| Crystal | Symmetry | Case | Functional | Remark | Volume [Å³ per atom] | experiment |
|---|---|---|---|---|---|---|
| hexagonal In2SbF | P-6m2 | - | rev-vdW-DF2 | - | 24.8 | - |
| trigonal Na2AgI3 | P-3m1 | under biaxial strain of -0.8% in the (0001) plane | DFT (PBEsol) | - | 30.4 | - |
| tetragonal perovskite BaTiO3 | - | under biaxial strain of +1.2% in the (110) plane | rigid-ion Morse (force field) | doubtful | 13.0 | unstrained BaTiO3 (P4mm): volume = 12.86 Å³/atom (diffraction) |
| Ta5NbN6 | Cm | +0.5% biaxial strain in the (010) plane | DFT (PBE) | - | 11.6 | - |
| PdNi3Ge4 | Pm | -3% uniaxial strain along [100] | DFT (PBEsol) | - | 13.7 | - |
| orthorhombic AgNiO4 | Amm2 | - | DFT (PBEsol) | - | 10.2 | - |
| BAl2PAs2 | Imm2 | - | PBE+D3(BJ) | - | 18.6 | - |
| Li2AuSb | F-43m | - | MACE-MPA-0 (machine-learned potential) | - | 18.0 | volume = 16.71 Å³/atom (diffraction) |
| ZrCo6Ge3Si3 | P-6m2 | - | PET-OMat-S (machine-learned potential) | - | 12.6 | - |
| B2 ZnSc | Pm-3m | - | DFT (PBE) | - | 18.9 | volume = 18.80 Å³/atom (diffraction) |
| cubic SrV2 | P4_332 | - | DFT (PBE) | not the ground state | 23.8 | - |
| hexagonal TaW3S8 | P-6m2 | - | optB88-vdW | - | 18.8 | - |
| hexagonal FeN | P6_3/mmc | - | DFT (PBE) | - | 8.1 | volume = 7.29 Å³/atom (diffraction) |
| monoclinic Ag2PdSn | Pm | -1% [001] uniaxial strain | DFT (PBE) | - | 18.5 | - |
| CdHgS2 | Cm | +1% uniaxial strain along [100] | PET-MAD-S 1.6 (machine-learned potential) | - | 25.8 | - |
| SnGeSe2 | Pmc21 | -1.5% uniaxial strain along [100] | rVV10 | - | 26.9 | - |